Calculated properties

formula; space group; system; expt.; theory; net moment [μB/atom]
NaTbO2; R-3m; -; -; SCAN0; 1.50
RbCuMnTe2; I-4m2; +2.4% uniaxial strain along [001]; -; SCAN+rVV10; 1.00
Hf4MnFe3; P4/mmm, no. 123; at 4 GPa; -; optPBE-vdW; 0.00
Fe2Co3Pt; P-3m1, no. 164; -; -; GGA-PBEsol; 1.75
CoAu2In; Pmmm, no. 47; -; -; GGA-PBEsol; 0.00
ZrAl3-type MnPd3; -; +1% biaxial strain in the (100) plane; -; r2SCAN meta-GGA; 1.25
MgMnCu4Zn2; P4/mmm, no. 123; -3% biaxial strain in the (100) plane; -; GGA-PBEsol; 0.00
CeAuOS; Cmme, no. 67; +5.4% shear strain between [010] and [001]; -; GGA-PBEsol; 0.21
fct FePt; -; -; net moment = 1.7 μB/atom; GGA-PBEsol; 1.60
Cr2OSeBr2; Pmmn; at 1 GPa; -; rVV10; 1.00
CuMoFe2Pt4; P4/mmm, no. 123; +1.5% biaxial strain in the (001) plane, other dimensions held; -; GGA-PBEsol; 0.86
ZrV2SeS5; Cm; -; -; HSE12; 0.22